Formula	Symmetry	Case	expt.	Theory	Remark	Result
SrAuBi	P-6m2	(11-20) surface, 14.3 Å film	-	HSE06	-	density of states within about 0.2 eV of the Fermi energy 0.192 states/eV per atom
TiVO4(110)	C222_1	9.2-Å-thick slab	-	HSE06	doubtful: the cells may differ in a second way, such as a distortion that only some of them made, so their differences needn't come from the stated change	IP 5.99 eV
Ba4GaO	Pmn2_1	-	-	vdW-DF3-opt2	-	density of states within about 0.4 eV of the Fermi energy 0.973 states/eV per atom
SnGe8C	R3m	-	-	HSE06	doubtful: it includes the strain energy of another functional's geometry	formation energy 0.35 eV/atom
ordered Fe5Ga0.5Al2.5	C2	-	-	SOGGA11	-	density of states within about 0.4 eV of the Fermi energy 0.905 states/eV per atom; spin polarisation near the Fermi level -28.70 %; maximum local spin moment 2.088 Bohr magnetons
Nb4IrPd3Si4	Pm	Mo substituting for Nb (Mo_Nb) (site 3 of 4), 1-in-8 replacement	-	HSE06	-	density of states within about 0.4 eV of the Fermi energy 0.357 states/eV per atom
MgSc2N	P6_3/mmc	-	-	HSE06	doubtful: it includes the strain energy of another functional's geometry	formation energy -1.02 eV/atom
LaAgCu(100)	C2/m	8.1-Å-thick slab	-	r2SCAN+SOC	-	density of states within about 0.2 eV of the Fermi energy 0.814 states/eV per atom
Pt2AgSn4	R-3m	neutral Pt-on-Sn antisite (6-fold site), 28-atom cell, from the pure elements	-	HSE06	doubtful: it includes the strain energy of another functional's geometry	energy of formation 0.77 eV
GaAl3Sb2As2	Amm2	-	-	SCAN	-	m_h* (harmonic average over directions) 0.155 m0
MoNiAl10	R-3	Li substituting for Ni (Li_Ni), 1-in-4 replacement	-	HSE06	-	ΔE_sub 0.35 eV
Mo3Ga2B2	Immm	-	-	SevenNet-0 (machine-learned potential)	-	formation energy -0.05 eV/atom
SnSi2Ge3	C222_1	-	-	PBEsol	-	formation energy 0.05 eV/atom
ZrSnPtSe3Te3	Cm	-	-	PET-OMAD-S (machine-learned potential)	doubtful: it includes the strain energy of another functional's geometry	formation energy -0.48 eV/atom
Cu4Ga3AlO8	P-3m1	N substituting for O (N_O) (site 1 of 4), 12.5% N substitution	-	r²SCAN	-	a-axis length 2.940 Å; unit cell dimension c 22.85 Å; ⟨d_NN⟩ (dopant site, 4-fold coordination) 1.950 Å; lattice volume change on a per-atom basis 0.479 %
Mg3Zn2In	-	(110)-oriented film, ~9 Å thick, indexed on the ordered crystal's axes, outermost Mg replaced by Ca	-	SG4	-	work function 3.03 eV
LaGaSe2	C2	neutral La monovacancy (V_La), 32-atom supercell	-	HSE06	-	theoretical widest gap in the density of states around E_F 0.647 eV; theoretical E_gap (HOMO-LUMO) 0.000 eV
Cr6Rh5Pt(001)	Immm	11.2-Å-thick slab	-	LDA	doubtful: the cells may be in different spin or electronic states, so their differences needn't come from the stated change	maximum local spin moment 2.743 Bohr magnetons
Hf2Pt2S3Se5	Cm	-	-	HSE06+D3	-	average layer spacing d_avg 6.044 Å
GdBiO3	Cm	N substituting for O (N_O) (site 4 of 4), 8.33% N substitution	undoped GdBiO3 (fluorite-type cubic, Fm-3m): band gap 2.25 eV (powder, UV-Vis diffuse reflectance)	HSE06	doubtful	theoretical widest gap in the density of states around E_F 2.505 eV
TaMn2Si	Fm-3m	-	-	SevenNet-0 (machine-learned potential)	without LO-TO splitting	highest optical phonon frequency at Γ 274 cm^-1
LuAuIn	P31m	Cd substituting for Au (Cd_Au) (next to 3 In and 6 Lu), 1-in-9 replacement	-	PBEsol	-	ΔE_sub 1.27 eV
TiTaPt2Al4	Pmm2	-	-	vdW-DF2	-	density of states within about 0.4 eV of the Fermi energy 0.670 states/eV per atom
Ti3Se	Cmcm	(010) surface, 14.1 Å film	-	r2SCAN+D3(BJ)-ATM	-	work function 3.83 eV